Simulation summary

At the r2SCAN level, tetragonal copper aluminum disulfide (I-42d, tetragonal) (remark: a coarse k-mesh leaves it low) shows an electronic permittivity of 6.0.
At the r2SCAN level, tetragonal silver indium telluride (I-42d, tetragonal) (remark: a coarse k-mesh leaves it low) shows an electronic permittivity of 8.9. When it is measured, the electronic permittivity is 6.48 (300 K, E perpendicular to [111]).
At the r2SCAN level, tetragonal ordered GaAs0.5P0.5 (P-4m2, tetragonal) (remark: a coarse k-mesh leaves it low) shows an electronic permittivity of 10.0.
At the r2SCAN level, cubic strontium fluoride (Fm-3m, cubic) (remark: a coarse k-mesh leaves it low) shows an electronic permittivity of 2.2. In the lab, SrF2 (Fm-3m) shows an electronic permittivity of 2.07 (on a single crystal).
At the r2SCAN level, orthorhombic strontium zirconate (Pnma, orthorhombic) (remark: a coarse k-mesh leaves it low) shows an electronic permittivity of 4.2.